Calculated properties

## V2SSe3 [P3m1], -1% biaxial strain in the (0001) plane
r²SCAN+rVV10 results
near-Fermi-level density of states (DOS, window half-width ≈ 0.2 eV): 0.135 states/eV per atom
spin polarization around the Fermi energy: -31.70 %
largest on-site spin moment: 1.048 Bohr magnetons

## Fe3CoPdNi [Cm], +1.2% uniaxial strain along [001]
PBEsol results
volume: 11.7 A^3/atom

## 21R-SiC [R3m], -0.75% uniaxial strain along [1-100]
PET-MAD-S 1.6 (machine-learned potential) results
volume: 10.3 A^3/atom
measured: unstrained SiC (P3m1): volume 10.35 Å³/atom (diffraction)

## SnSb2P2I2 [R3m]
PBE results
near-Fermi-level density of states (DOS, window half-width ≈ 0.2 eV): 0.607 states/eV per atom

## NbRuCoAl [P4mm], -2.4% biaxial strain in the (001) plane
r2SCAN results
near-Fermi-level density of states (DOS, window half-width ≈ 0.2 eV): 0.859 states/eV per atom
mean carrier speed at the Fermi energy: 2.740 10⁵ m/s
⟨σ∥⟩ (tension positive): -6.889 GPa

## HfGeW2O10 [Pmm2], -3% biaxial strain in the (001) plane
PBEsol results
longest Ge–neighbour distance in the first coordination sphere: 1.926 Å
lattice strain perpendicular to the (001) planes: 1.714 %

## CdMg2Cu3As4 [P-42m]
PBEsol results
volume: 19.9 A^3/atom

## Cd2Mg3O5 [Immm], +1% biaxial strain in the (001) plane
PBE0+D3(BJ) results
calculated direct gap Eg,dir: 4.138 eV